{"compound": "Ti3Al", "space_group": "P6_3/mmc", "system": "-2.25% biaxial strain in the (0001) plane", "method": "EAM (force field)", "volume [Å³ per atom]": 16.7, "lab value": "unstrained Ti3Al (P63/mmc): volume = 16.72 Å³/atom (300 K, diffraction)"}
{"compound": "SnSe2", "system": "atomically thin sheet", "method": "LDA", "computed band gap [eV]": 0.72}
{"compound": "InN", "space_group": "F-43m", "method": "HSEsol", "computed band gap [eV]": 0.31, "lab value": "band gap = 0.61 eV (zincblende, direct)"}
{"compound": "BSb", "system": "sheet", "method": "PBE", "electron affinity [eV]": 4.18}
{"compound": "MgCd2Zn2Te5", "space_group": "Imm2", "method": "PBEsol", "mean electron effective mass [electron masses]": 0.09}
{"compound": "Hf3NbO8", "space_group": "Cmmm", "method": "PBE", "remark": "doubtful: it includes the strain energy of another functional's geometry", "formation energy [eV per atom]": -3.20}
{"compound": "TiNbCu3", "space_group": "I4mm", "system": "+1.5% shear strain between [110] and [001]", "method": "PBEsol", "density of states within about 0.2 eV of the Fermi level [states/eV per atom]": 0.606, "spin polarisation near the Fermi level [%]": 0.38, "largest spin moment on one atom [μB]": 0.186, "energy relative to the unstrained cell [meV/atom]": 0.775, "shear stress [GPa]": 1.202}
{"compound": "Bi2PbSnO6", "space_group": "Pmm2", "method": "LAK", "computed band gap [eV]": 1.23}
{"compound": "CaMgAsI", "space_group": "Pmm2", "method": "PBE", "remark": "doubtful", "hole mass (harmonic mean over directions) [m_e]": 1.952}
{"compound": "B2 CoAl", "space_group": "Pm-3m", "method": "PBE", "remark": "without LO-TO splitting", "highest zone-center phonon frequency [cm⁻¹]": 326}
{"compound": "FeCoB2", "space_group": "Pmn2_1", "system": "-0.75% biaxial strain in the (010) plane", "method": "PBEsol", "lattice constant a [Å]": 2.963, "lattice constant b [Å]": 5.264, "lattice constant c [Å]": 3.894, "density [g/cm³]": 7.457, "mean distance to the nearest neighbour [Å]": 1.944, "shortest distance from Co to its first shell of neighbours [Å]": 2.071}
{"compound": "LiLaSn2O6", "space_group": "Fm-3m", "method": "PBE", "mean electron effective mass [electron masses]": 0.21}
{"compound": "Ga6AlN7", "space_group": "C2/m", "method": "PBE", "remark": "doubtful", "hole mass (harmonic mean over directions) [m_e]": 0.734}
{"compound": "V3Fe3Sn2", "space_group": "P-6m2", "system": "+3% uniaxial strain along [0001]", "method": "PBE", "density of states within about 0.2 eV of the Fermi level [states/eV per atom]": 0.829, "spin polarisation near the Fermi level [%]": 8.78, "largest spin moment on one atom [μB]": 2.133, "energy relative to the unstrained cell [meV/atom]": 6.528, "uniaxial stress, positive in tension [GPa]": 5.029}
{"compound": "Al3PAs2", "space_group": "Cm", "method": "GFN1-xTB (tight binding)", "bulk modulus [GPa]": 69}
{"compound": "CoNi2Si6", "space_group": "Immm", "method": "PBEsol", "volume [Å³ per atom]": 12.7}
{"compound": "Ge2SSe", "space_group": "Pmn2_1", "system": "at 4.5 GPa", "method": "PBE0@PBE", "computed smallest direct gap [eV]": 2.111, "lab value": "Ge2SSe (alloy, Pnma) at ambient pressure: smallest direct gap = 1.38 eV (polarised absorption and photoreflectance)"}
{"compound": "TiO2", "space_group": "P3_221", "method": "PBEsol", "lattice constant a [Å]": 5.713, "lattice constant c [Å]": 6.274, "density [g/cm³]": 2.244, "mean distance to the nearest neighbour [Å]": 1.808, "shortest distance from Ti to its first shell of neighbours [Å]": 1.808, "longest distance from Ti to its first shell of neighbours [Å]": 1.808, "lab value": "TiO2 (rutile, P42/mnm): density = 4.2 g/cm³ (293 K)"}
{"compound": "CSiO4", "space_group": "Cmmm", "method": "HSE03", "computed smallest direct gap [eV]": 3.356}
{"compound": "Sc3In2N5", "space_group": "I4/mmm", "system": "-1% biaxial strain in the (001) plane", "method": "PBEsol", "energy relative to the unstrained cell [meV/atom]": 3.029, "mean in-plane stress, positive in tension [GPa]": -4.032}
{"compound": "Ru2NiSi6", "space_group": "Immm", "method": "PBEsol", "formation energy [eV per atom]": -0.43}
{"compound": "V2HfMoS8", "space_group": "Cmmm", "method": "PBE", "density of states within about 0.4 eV of the Fermi level [states/eV per atom]": 0.644, "spin polarisation near the Fermi level [%]": 16.78, "largest spin moment on one atom [μB]": 0.896}
{"compound": "Bi2Te2Se", "system": "atomically thin sheet, +2% biaxial strain in its plane", "method": "PBEsol", "electron affinity [eV]": 4.90}
{"compound": "Ca2ScNbO6", "space_group": "P4/mmm", "method": "PBEsol", "remark": "doubtful", "hole mass (harmonic mean over directions) [m_e]": 0.712}